Calculated properties

formula; space group; case; theory; remark; result; expt.
Na2NiFeO4; P-1; element: Na; PBEsol+U+V (each end's U and V by linear response); -; PBEsol+U+V average voltage for complete sodium deintercalation 4.05 V; -
BiAsO4; I41/amd; -; hybrid DFT (HSE06); -; calculated band gap Eg 4.9 eV; -
BaFe2OSe2; Pmmn; -; r²SCAN+rVV10; -; "maximum local moment m_max 2.90 μB; magnetization 0.00 T; energy gain of the FM state over the most stable alternative spin configuration -99 meV per magnetic atom"; ordered moment = 3.39 μB (for Fe, 2 K, neutron powder diffraction)
AgCrF6; P-1; -; G0W0@HSE06; -; "G0W0/HSE06 lowest spin-allowed direct bandgap 3.95 eV; spin splitting of the conduction band edge (HSE06+G0W0) 1.52 eV; G0W0 quasiparticle band gap with an HSE06 starting point 3.86 eV; VBM exchange splitting ΔEex (G₀W₀/HSE06) 0.57 eV"; -
Rh2MnSi; Fm-3m; -; DFT (r2SCAN); -; "maximum local moment m_max 3.82 μB; magnetization 1.11 T; magnitude of the spin polarization at the Fermi level 85 %; energy gain of the FM state over the most stable alternative spin configuration 96.1 meV per magnetic atom"; -
KAuO2; Immm; -; r²SCAN+rVV10; -; mean atomic volume 18 Å^3/atom; KAuO2 (Pmmm): volume = 15.75 Å³/atom (diffraction)
spinel CdIn2Se4; Fd-3m; gap: G0W0, wavelength: 589, thickness: 500; r²SCAN+rVV10 with independent particles and G0W0's gap, where absorption reaches 1 per μm; by direct transitions alone, 0.36 eV above the indirect gap; photon energy at α = 1 × 10⁴ cm⁻¹ 1.61 eV; -
BaTiFeAs2; Cmme; -; DFT (r2SCAN); -; mean atomic volume 23 Å^3/atom; -
Pb2PtI6; C2/m; -; r²SCAN+rVV10; -; mean atomic volume 42 Å^3/atom; -
Gd8C8Br3; Pmm2; -; DFT (r2SCAN); the magnetic order is undecided; "maximum local moment m_max 6.91 μB; magnetization 0.00 T; magnitude of the spin polarization at the Fermi level 0.0 %; energy gain of the FM state over the most stable alternative spin configuration -15 meV per magnetic atom"; -
CsBr; Cmcm; -; HSEsol; -; calculated band gap Eg 5.5 eV; CsBr (Pm-3m): band gap = 7.3 eV
Co2OBr2; I-4m2; -; DFT (r2SCAN); -; "maximum local moment m_max 2.29 μB; magnetization 0.00 T; energy gain of the FM state over the most stable alternative spin configuration -103 meV per magnetic atom"; -
AuSnF8; Cm; -; DFT (r2SCAN); -; "ρ 4.29 g/cm³; ΔE vs. competing phases 34 meV/atom; E_coh per atom 3.16 eV/atom"; -
La2HgO2Cl4; P-4m2; -; DFT (r2SCAN); -; mean atomic volume 23 Å^3/atom; -
LuCd2TaO6; R3; -; DFT (r2SCAN); -; clamped-ion permittivity ε∞ computed with the r2SCAN functional 4.44; -
Ba4BiO2Br; P4mm; -; r²SCANh; -; formation energy per atom -2.3 eV/atom; -
Ni2CoF6; P42/mnm; -; r²SCAN+U; -; net magnetization 0.0 μ_B/atom; -
Sr2Co2NiSi5; P4mm; -; DFT (r2SCAN); -; mean atomic volume 17 Å^3/atom; -
CuFeO(AsO4); C2/c; -; r²SCANh; -; calculated band gap Eg 2.7 eV; -
K2Au4S3; I-42m; -; DFT (r2SCAN); -; "ρ 6.59 g/cm³; ΔE vs. competing phases 46 meV/atom; E_coh per atom 3.29 eV/atom"; -
RbBa2Nb3O10; P1; -; DD-r²SCANH with spin-orbit coupling; -; Eg^dir − Eg (DD-r2SCANH) 0.44 eV; -
SmCuS2; P21/c; -; DFT (r2SCAN); 4f moments left out; net magnetization 0.0 μ_B/atom; -
YbB2; P6/mmm; -; DFT (r2SCAN); -; mean atomic volume 12 Å^3/atom; volume = 11.38 Å³/atom (diffraction)
LiFeTcO4; Imma; -; hybrid DFT (HSE06); -; net magnetization 0.3 μ_B/atom; -